Simulation summary

According to r2SCAN meta-GGA, cubic cesium germanium triiodide in Pm-3m, cubic has a shortest distance from Cs to another atom of 4.215 Å.
At the r2SCAN meta-GGA level, orthorhombic Pd5NiGe3 in Amm2, orthorhombic shows a longest distance from Ni to its first shell of neighbours of 2.387 Å.
According to DFT (PBE), monoclinic YScB2N4 in Cm, monoclinic has an energy of formation of -0.90 eV per atom.
At the PBE+D3(BJ) level, CuSn2ZnO4 in P4mm shows an energy of formation of -1.04 eV per atom.
According to DFT (PBEsol), Li2BiPF12 in P-1 has an energy of formation of -2.41 eV per atom.
According to HSE06 hybrid DFT, tetragonal Pb2ZrRuO6 in P4/mmm, tetragonal has a net moment of 0.21 μB per atom.
According to DFT-LDA, a two-dimensional (2D) nanosheet of ZrTe2 (zirconium ditelluride) has a work function of 5.12 eV.
According to DFT (PBE), rhombohedral MnWF6 in R-3, rhombohedral has a lattice constant a of 5.650 Å, a lattice constant c of 14.33 Å, a density of 4.437 g/cm³, a mean distance to the nearest neighbour of 2.004 Å, a shortest distance from F to its first shell of neighbours of 1.987 Å and a longest distance from F to its first shell of neighbours of 2.120 Å.
In experiments on Rb2Se (Fm-3m) at ambient pressure, the volume is 42.97 Å³/atom (diffraction). According to DFT (PBEsol), antifluorite rubidium selenide in Fm-3m, cubic (2 GPa) has a volume of 37.9 Å³ per atom.
According to MACE-MPA-0 (machine-learned potential), monoclinic Ge6TeSe5 in Cm, monoclinic (+1.2% axial strain in the [001] direction) has an energy relative to the unstrained cell of 0.388 meV/atom and a uniaxial stress, positive in tension of 0.399 GPa.
According to DFT (PBE), hexagonal LaNi2Zn in P63/mmc, hexagonal ((10-10)-plane biaxial strain: +3%) has a density of states within about 0.4 eV of the Fermi level of 0.700 states/eV per atom, an energy relative to the unstrained cell of 12.74 meV/atom and a mean in-plane stress, positive in tension of 4.019 GPa.
At the MACE-MPA-0 (machine-learned potential) level, monoclinic Sc4In3GaN8 in Pm, monoclinic shows an energy of formation of -0.84 eV per atom.